TcGa2Sn (P42/mnm) by r2SCAN+rVV10 -> calculated energy band gap 0.37 eV
NaLuMg$_2$Cd$_4$Te$_8$ (P-3m1, #164) by r2SCAN+rVV10 -> calculated energy band gap 1.66 eV
ordered Ga$_{0.25}$Al$_{0.75}$As (P-43m, #215) by r2SCAN+rVV10 -> calculated energy band gap 1.52 eV [experiment: Ga0.25Al0.75As (alloy, F-43m): band gap = 2.0 eV (300 K, indirect, Schottky barrier photoresponse)]
MgB$_2$C$_2$ (Pnnm, #58) by hybrid DFT (HSE06) -> calculated energy band gap 2.25 eV
CsCd2InTe4 (P3121) by hybrid DFT (HSE06) -> calculated energy band gap 1.32 eV
Pd3Pt5Se8 (P-4) by hybrid DFT (HSE06) -> calculated energy band gap 0.80 eV
Sn$_3$I$_4$Cl$_2$ (Pnma, #62) by hybrid DFT (HSE06) -> calculated energy band gap 2.98 eV
BS (boron monosulfide) (C2/m, #12) by optB86b-vdW -> calculated energy band gap 2.34 eV [experiment: BS (rhombohedral layered r-BS, R-3m): band gap = 3.1 eV (powder, 300 K, UV-visible absorption spectroscopy)]
ZnCN$_2$ (zinc cyanamide) (I-4m2, #119) by an optimally tuned hybrid with spin-orbit coupling -> calculated energy band gap 5.44 eV [experiment: ZnCN2 (I-42d): band gap = 4.32 eV (indirect gap)]
YTa$_3$N$_6$ (P2$_1$/m, #11) by hybrid DFT (HSE06) -> calculated energy band gap 1.30 eV
RbTlCu2Ge2S6 (P4cc) by hybrid DFT (HSE06) -> calculated energy band gap 2.84 eV
strontium pyroantimonate weberite by hybrid DFT (HSE06) -> calculated energy band gap 3.34 eV [experiment: band gap = 3.86 eV]
K$_2$BaTe (I4/mmm, #139) by r2SCAN+rVV10 -> calculated energy band gap 0.00 eV
AlN (P3m1) by DFT (r2SCAN) -> calculated energy band gap 3.48 eV [experiment: AlN (hexagonal, P63mc): band gap = 6.0 eV]
AuSi$_2$Sb$_3$ (Cc, #9) by DFT (r2SCAN) -> calculated energy band gap 0.00 eV
matlockite-type lead fluorobromide by DD-r2SCANH with spin-orbit coupling -> calculated energy band gap 3.89 eV